Calculated properties

Crystal & Space group & Case & Functional & Remark & Result & observed \\
\hline
C36 TiCo₂ & P6₃/mmc, hexagonal & - & GGA-PBEsol & - & computed energy band gap 0.0 eV & - \\
NbRuCoNi & Pmmm & - & PET-OMat-S (machine-learned potential) & without LO-TO splitting & highest Γ-point phonon frequency 246 cm^-1 & - \\
Ba₃Ru₂O₇ & I4/mmm, tetragonal & - & GGA-PBEsol & - & ρ 7.106 g/cm³; average nearest-neighbour interatomic distance 2.186 Å; a 4.001 Å; c lattice constant 21.20 Å; average distance from the Ba site to its first coordination shell 2.801 Å & - \\
ferroelectric orthorhombic hafnium oxide & - & (001)-plane biaxial strain: +1% & SevenNet-0 (machine-learned potential) & - & strain energy 2.960 meV per atom; average in-plane normal stress (+ tensile, − compressive) 4.133 GPa & - \\
osmium diselenide & Pnnm, orthorhombic & constrained to the FeSe₂ lattice & GGA-PBEsol & - & computed minimum direct band gap 1.353 eV & - \\
Si₂GeP₄ & P2₁/m, monoclinic & uniaxial strain ∥ [001]: +4.5%, transverse dimensions constant & r²SCAN & - & strain energy 15.02 meV per atom; longitudinal stress in uniaxial tension (+) or compression (−) 4.864 GPa & - \\
CdZnTe₂ & P3m1, trigonal & - & SevenNet-l3i5 (machine-learned potential) & - & lowest optical phonon frequency at Γ (imaginary shown as negative) 32.65 cm^-1 & - \\
Co & Fm-3m & - & GGA-PBEsol & - & bulk modulus 237 GPa & bulk modulus 187 GPa (fcc) \\
SiSn & P63mc & - & PET-MAD-S 1.6 (machine-learned potential) & - & Voigt–Reuss–Hill shear modulus 29.79 GPa; aggregate Young's modulus Y (VRH) 76.46 GPa; structural energy difference relative to the P3m1 form 39.12 meV per atom; Poisson's ratio from the Hill-averaged bulk and shear moduli 0.284; calculated Vickers hardness (empirical relation) 4.498 GPa; polycrystalline longitudinal sound velocity 4.708 km s⁻¹ & - \\
NaBiS2 & R-3m & +0.8% biaxial strain in the (0001) plane & GGA-PBE & doubtful & directional harmonic mean hole mass ⟨1/mh*⟩⁻¹ 0.839 m_e & - \\
BiFe2AlO6 & R3 & -2.4% biaxial strain in the (0001) plane, other dimensions held & SCAN & - & magnetization M 0.0 μB per atom & - \\
MoTa2VO8 & Cm & - & GGA-PBE & - & V/N 13 A^3/atom & - \\
MgLaLuS₄ & I4mm, tetragonal & - & HSE06@PBE & - & computed energy band gap 2.9 eV & - \\
TiRh & Pm3̄m, cubic & constrained to the MnRh lattice & GGA-PBE & - & computed energy band gap 0.0 eV & unstrained TiRh (phase not stated): band gap 0 eV (a metal, no gap) \\
zinc-blende aluminum antimonide & - & - & GGA-PBE & doubtful: it includes the strain energy of another functional's geometry & formation energy -0.2 eV atom⁻¹ & formation enthalpy -50.4 kJ/mol (298 K, tabulated standard enthalpy) \\
Rb₂K₃Cl₅ & C2/m, monoclinic & (001)-plane biaxial strain: -1% & GGA-PBEsol & - & a 15.93 Å; unit-cell edge length b 5.290 Å; c lattice constant 6.655 Å; ρ 2.865 g/cm³; average nearest-neighbour interatomic distance 3.217 Å; minimum distance from Rb to its nearest neighbors 3.269 Å & - \\
cubic rubidium lead iodide & - & - & AM05 & - & formation energy -1.0 eV atom⁻¹ & - \\
TiTaAl₄ & Amm2, orthorhombic & -2% strain applied along the [010] axis & GGA-PBEsol & - & a 3.997 Å; unit-cell edge length b 3.820 Å; c lattice constant 12.20 Å; ρ 6.004 g/cm³; average nearest-neighbour interatomic distance 2.697 Å; minimum distance from Ta to its nearest neighbors 2.709 Å & - \\
In₃GaSe₂S₂ & P3m1, trigonal & +3% equibiaxial strain in (0001), other strain components zero & PET-OMat-S+D3(BJ) (machine-learned potential) & - & strain energy 13.36 meV per atom; average in-plane normal stress (+ tensile, − compressive) 2.541 GPa & - \\
Ba₃HfSn₂S₉ & Cmmm, orthorhombic & - & GGA-PBEsol & doubtful & electronic density of states near the Fermi level (within about 0.4 eV) 0.217 states/eV per atom & - \\
Co3Ni2Si10 & R-3m & - & optB88-vdW & - & electronic density of states near the Fermi level (within about 0.4 eV) 0.239 states/eV per atom & - \\
WNbSe₂Te₂ & P6̄m2, hexagonal & - & r2SCAN+D3(BJ) & - & formation energy -0.5 eV atom⁻¹ & - \\
VZn₂Al & P4/mmm, tetragonal & - & GGA-PBE & - & formation energy -0.2 eV atom⁻¹ & - \\
argutite (germanium dioxide) & - & - & revPBE & - & computed energy band gap 0.5 eV & band gap 4.68 eV (rutile) \\
Cd4Zn2SSe5 & P3m1 & -1.5% biaxial strain in the (0001) plane & DFT-LDA & - & electron effective mass m* 0.05 m_e & - \\
tin & Ia3̄, cubic & - & SCAN & doubtful & electronic density of states near the Fermi level (within about 0.2 eV) 0.324 states/eV per atom & - \\
Rb4SrSe2F2 & P4/mmm & - & PET-MAD-S 1.6+D3(BJ) (machine-learned potential) & - & V/N 43 A^3/atom & - \\
GeSiS₄ & I4̄, tetragonal & - & WC & - & directional harmonic mean hole mass ⟨1/mh*⟩⁻¹ 1.107 m_e & - \\
ZrMoP₂ & Imm2, orthorhombic & +1.5% strain applied along the [001] axis & GGA-PBE & - & electronic density of states near the Fermi level (within about 0.2 eV) 0.298 states/eV per atom & - \\
Ga₆InAlN₈ & P4̄2m, tetragonal & - & GGA-PBEsol & - & V/N 12 A^3/atom & - \\
Hf₂Ti₂CrC₅ & R3̄m, rhombohedral & (0001)-plane biaxial strain: +1% & PET-OMat-S (machine-learned potential) & - & V/N 11 A^3/atom & - \\
GaAlO3 & R3m & - & TPSS & - & directional harmonic mean hole mass ⟨1/mh*⟩⁻¹ 0.760 m_e & - \\